Calculated properties

MgGa2GeN4 (Pmn21, no. 31) by HSE06 hybrid DFT → theoretical least direct gap 3.64 eV, theoretical band gap with spin-orbit coupling 3.64 eV, density 5.27 g/cm³, energy above competing phases 3 meV/atom
Mg2Ta2V2O9 (P-3c1, no. 165) by HSE06 hybrid DFT → theoretical least direct gap 2.48 eV, theoretical band gap with spin-orbit coupling 2.39 eV
ZnBeSiO4 (R-3, no. 148) by HSE06 hybrid DFT → theoretical least direct gap 5.00 eV
Bi2Ti2O7 (Cc, no. 9) by r2SCANh → theoretical least direct gap 3.70 eV, theoretical band gap with spin-orbit coupling 3.60 eV, density 7.30 g/cm³, energy above competing phases 24 meV/atom [measured: Bi2Ti2O7 (Fd-3m): band gap 3.0 eV, band gap 2.9 eV (powder)]
CsRb2Ag2GaSeS3 (P21/c) by HSE06 hybrid DFT → theoretical least direct gap 3.05 eV
Hg2As3P (P21) by HSE06 hybrid DFT → theoretical least direct gap 1.13 eV
NaVMoO6 (P1, no. 1) by HSE06 hybrid DFT → theoretical least direct gap 3.23 eV
TlPbTiTaS6 (P21/m, no. 11) by HSE06 hybrid DFT → theoretical least direct gap 1.01 eV
NaCa2Lu2AsS4 (C2/m) by r2SCAN meta-GGA → theoretical least direct gap 1.10 eV
Ge4SbPTe4 (R3m, no. 160) by HSE06 hybrid DFT → theoretical least direct gap 0.70 eV
LaNbO4 (P2/c, no. 13) by HSE06 hybrid DFT → theoretical least direct gap 5.22 eV [measured: LaNbO4 (monoclinic fergusonite, C2/c): band gap 4.35 eV (powder, UV-vis diffuse reflectance)]
ZnIn4ON4 (R3m, no. 160) by HSE06 hybrid DFT → theoretical least direct gap 0.49 eV
Ba2PtTiO6 (Fm-3m, no. 225) by HSE06 hybrid DFT → theoretical least direct gap 2.48 eV
BiPtSbO6 (P312, no. 149) by HSE06 hybrid DFT → theoretical least direct gap 3.30 eV
K7GeO4(PO4) (P21) by HSE06 hybrid DFT → theoretical least direct gap 4.66 eV, density 2.71 g/cm³, energy above competing phases 27 meV/atom
K11Bi5O12 (Cm, no. 8) by HSE06 hybrid DFT → theoretical least direct gap 1.95 eV
Tl3AsTe3 (P213, no. 198) by HSE06 hybrid DFT → theoretical least direct gap 1.14 eV
Sb3BO6 (P21) by HSE06 hybrid DFT → theoretical least direct gap 4.42 eV, theoretical band gap with spin-orbit coupling 4.39 eV, density 3.54 g/cm³, energy above competing phases 32 meV/atom
wurtzite CdS by HSE06 hybrid DFT → theoretical least direct gap 2.23 eV, theoretical band gap with spin-orbit coupling 2.21 eV [measured: band gap 2.42 eV (bulk)]
ordered Sc0.25Al0.75N (P63mc, no. 186) by r2SCAN meta-GGA → theoretical least direct gap 4.38 eV
TlBiZr2Se6 (R-3) by r2SCAN meta-GGA → theoretical least direct gap 2.06 eV
CaPbZr2O6 (Pmc21, no. 26) by HSE06 hybrid DFT → theoretical least direct gap 4.46 eV
CsSbTeO6 (Imma, no. 74) by HSE06 hybrid DFT → theoretical least direct gap 3.00 eV
RaSrCu4O8 (Cmmm, no. 65) by HSE06 hybrid DFT → theoretical least direct gap 3.02 eV, density 5.40 g/cm³, energy above competing phases 10 meV/atom